Computed values

r²SCAN+rVV10 gives Ga$_{4}$La$_{3}$Ge$_{4}$ in No. 71 a formation enthalpy of -0.62 eV atom⁻¹. r²SCAN gives Zn$_{5}$Cu$_{12}$Ca$_{2}$ in No. 166 a formation enthalpy of -0.12 eV atom⁻¹. r²SCAN+rVV10 predicts that Ba$_{2}$H$_{2}$S in No. 164 has a formation enthalpy of -1.34 eV atom⁻¹. r²SCAN gives Al$_{5}$Ag$_{3}$Ba in No. 63 a formation enthalpy of -0.20 eV atom⁻¹. r²SCAN gives Eu2Ti2O7 in Fd-3m a formation enthalpy of -3.34 eV atom⁻¹. Measurements on it find a formation enthalpy of -3647 kJ/mol (powder, 298.15 K, oxide melt solution calorimetry). HSEsol gives CuYOSe in No. 129 a formation enthalpy of -2.23 eV atom⁻¹. r²SCAN+rVV10 gives CsKPb2Cl6 in Amm2 a formation enthalpy of -1.78 eV atom⁻¹. r²SCAN+rVV10 predicts that KPrTe2 in R-3m has a formation enthalpy of -1.67 eV atom⁻¹. r²SCAN+rVV10 gives Al$_{2}$ZnNb in No. 123 a formation enthalpy of -0.33 eV atom⁻¹. r²SCAN predicts that RhZnLa$_{2}$O$_{6}$ in No. 14 has a formation enthalpy of -2.51 eV atom⁻¹. r²SCAN gives KGd2CuS4 in Cmcm a formation enthalpy of -1.90 eV atom⁻¹. r²SCAN+rVV10 predicts that ordered Mg$_{0.5}$Hg$_{0.5}$Se in No. 115 has a formation enthalpy of -0.83 eV atom⁻¹.